First-principles data

Crystal, Symmetry, Case, Functional, V/N [Å³/atom], experiment
MoRe2Si, Fm-3m, -, DFT-PBEsol, 14.0, -
Fe2MoO6, P42/mnm, -, r2SCAN+U, 10.7, -
Y4MnCoSi4, P21/m, -, DFT-r2SCAN, 19.6, -
Li3CuTe2, P-4m2, -, r2SCAN+rVV10, 21.1, -
CaCu4O3, Pmma, -, DFT-r2SCAN, 11.7, -
Pt3Ga, P1, no spin, DFT-r2SCAN, 15.2, Pt3Ga (P4/mbm): volume 14.76 Å³/atom (diffraction)
PdAl2O4, P21/c, -, r2SCAN+rVV10, 9.7, -
NaTaWN4, C2221, -, DFT-r2SCAN, 17.8, -
Fe2SBr2, Cm, -, r2SCAN+rVV10, 20.6, -
NaRh2NbO6, P21/m, -, r2SCAN+rVV10, 10.6, -
BaPbZr2O6, R3, -, DFT-r2SCAN, 14.8, -
Ti2Fe3Al, Cmcm, -, DFT-r2SCAN, 13.7, -
Cu3AlO6, P-1, -, DFT-r2SCAN, 11.2, -
Ti2V2C7S8, P3, -, DFT-r2SCAN, 15.8, -
ThFe4Al8, I4/mmm, -, DFT-r2SCAN, 15.0, -
CsCl-type TiCo, -, -, DFT-r2SCAN, 13.3, -